Calculated properties

## KBr (Pm-3m), at 4 GPa
PET-MAD-S 1.6 (machine-learned potential) results
volume: 26.9 Å³ per atom
measured: KBr (Fm-3m) at ambient pressure: volume 35.69 Å³/atom (diffraction)

## monoclinic Au7Cu3 (C2)
EAM (force field) results
volume: 14.9 Å³ per atom

## rhombohedral GeSb2S4 (R3m)
rVV10 results
volume: 24.3 Å³ per atom

## trigonal Se (P3121)
DFT (PBEsol) results
volume: 24.0 Å³ per atom
measured: volume 27.10 Å³/atom (diffraction)

## zinc-blende GaAs (F-43m), -3% (001) biaxial strain
DFT-LDA results
volume: 21.3 Å³ per atom
measured: unstrained GaAs (F-43m): volume 22.59 Å³/atom (diffraction)

## alpha-CuInSe2, +1% (001) biaxial strain
PET-OMat-S+D3(BJ) (machine-learned potential) results
volume: 24.5 Å³ per atom
measured: unstrained CuInSe2 (I-42d): volume 24.26 Å³/atom (diffraction)

## Ga3Al2Sb5 (I-4m2)
DFT (PBE) results
volume: 30.1 Å³ per atom

## elpasolite (K2NaAlF6), +2% (111) biaxial strain
DFT (PBE) results
volume: 14.6 Å³ per atom
measured: unstrained K2NaAlF6 (Fm-3m): volume 13.36 Å³/atom (diffraction)

## cubic TlF (Pm-3m)
DFT (PBEsol) results
volume: 18.4 Å³ per atom
measured: TlF (Pma2): volume 21.63 Å³/atom (diffraction)

## CsCu2Br3 (Cmcm)
DFT (PBEsol) results
volume: 28.6 Å³ per atom
measured: volume 29.52 Å³/atom (diffraction)

## Heusler LaAg2In, +1.5% (110) biaxial strain
MACE-MPA-0 (machine-learned potential) results
volume: 24.3 Å³ per atom
measured: unstrained LaAg2In (Fm-3m): volume 22.90 Å³/atom (diffraction)

## ellisite (Tl3AsS3) (R3m)
DFT (PBEsol) results
volume: 25.6 Å³ per atom
measured: volume 26.41 Å³/atom (diffraction)

## monoclinic MgZn7O8 (Pm), uniaxial strain ∥ [010]: -1.6%
DFT (PBE) results
volume: 12.2 Å³ per atom

## trigonal WNb2C3 (P-3m1), pressure: 2.5 GPa
DFT (PBE) results
volume: 10.9 Å³ per atom

## orthorhombic Sr2Ca2As2O (Cmm2)
r2SCAN meta-GGA results
volume: 25.2 Å³ per atom

## orthorhombic GeTe (Pnma)
rVV10 results
volume: 29.1 Å³ per atom
measured: GeTe (Fm-3m): volume 26.81 Å³/atom (diffraction)